| formula | symmetry | case | functional | remark | result | lab value |
|---|---|---|---|---|---|---|
| NiZrF$_{7}$ | Cc, No. 9 | - | r²SCAN+U+rVV10 | the magnetic order is undecided | largest atomic moment 1.85 μB; magnetisation 0.32 T; lead of parallel spins over the best other order 1 meV per magnetic atom | - |
| Ti$_{2}$MoFe$_{6}$(116) slab | I4$_{1}$/amd, No. 141 | - | r2SCAN | - | surface energy 2.62 J/m² | - |
| Ca5Si2 | Pbam | - | r2SCAN | - | net moment 0.00 μB per atom | - |
| Sr$_{5}$As$_{2}$S$_{2}$ | Pnma, No. 62 | - | r2SCAN | - | volume 30.7 Å³ per atom | - |
| doubly ordered perovskite NaLaMgWO$_{6}$ | P2$_{1}$, No. 4 | - | r2SCAN | - | density 6.44 g/cm³; cohesive energy 6.09 eV/atom | - |
| TlInSe2 | I4/mcm | - | HSE06+D3 | - | volume 26.6 Å³ per atom | volume = 27.90 Å³/atom (diffraction) |
| RbTlGe2Te3 | P213 | temperature: 300 | Boltzmann equation in r²SCAN+rVV10 | - | mean width of the phonons, as a share of their frequency, at 300 K by the Boltzmann equation in r2SCAN 11.04 % | - |
| Cs2NaInBi2 | Ibam | - | QSGW | - | least direct gap by QSGW 1.19 eV | - |
| Si3BP5 | P21 | - | r²SCAN+rVV10 | - | volume 17.3 Å³ per atom | - |
| NiNbO$_{4}$ | C2/m, No. 12 | - | r2SCAN | - | energy of formation -2.08 eV per atom | - |
| SrY$_{2}$Te$_{4}$ | C2/m, No. 12 | - | r2SCAN | - | net moment 0.00 μB per atom | - |
| FeRu$_{3}$Al$_{2}$ | P-3m1, No. 164 | - | r2SCAN | - | volume 13.1 Å³ per atom | - |
| LaW$_{2}$As$_{5}$ | P-1, No. 2 | - | r²SCAN+rVV10 | - | energy of formation -0.44 eV per atom | - |
| marcasite FeTe$_{2}$ | Pnnm, No. 58 | - | r²SCAN+rVV10 | - | volume 20.9 Å³ per atom | volume = 21.44 Å³/atom (diffraction) |
| TiRu$_{2}$O$_{7}$ | P4$_{2}$/mnm, No. 136 | - | r²SCAN+rVV10 | - | net moment 0.00 μB per atom | - |
| RbKBa5MgFe4W2O19 | P3m1 | (11-20) surface | r2SCAN | - | surface energy 0.94 J/m² | - |
| CaSi$_{2}$Sb | P-1, No. 2 | - | r2SCAN | - | net moment 0.00 μB per atom | - |
| NiSc2Ti3N6 | C2/m | - | r2SCAN | the magnetic order is undecided | net moment 0.07 μB per atom | - |
| RbBF4 | Pnma | (001) surface | r2SCAN | - | ionization potential 9.12 eV | - |
| ScAu2Al | Fm-3m | - | r2SCAN | - | net moment 0.00 μB per atom | - |
| Ca$_{3}$LaAlAs$_{4}$ | Cc, No. 9 | - | r2SCAN | - | energy of formation -1.35 eV per atom | - |
| MgZrN$_{2}$ | R-3m, No. 166 | - | HSE06 | - | computed least direct gap 3.21 eV; density 5.24 g/cm³; energy above competing phases 10 meV/atom | - |
| A15 Nb3Al | Pm-3n | (110) surface | PBEsol | - | work function 4.11 eV | - |
| TaNb4Fe4As4 | I4/m | - | r2SCAN | - | shear modulus 60 GPa; Young's modulus 162 GPa | - |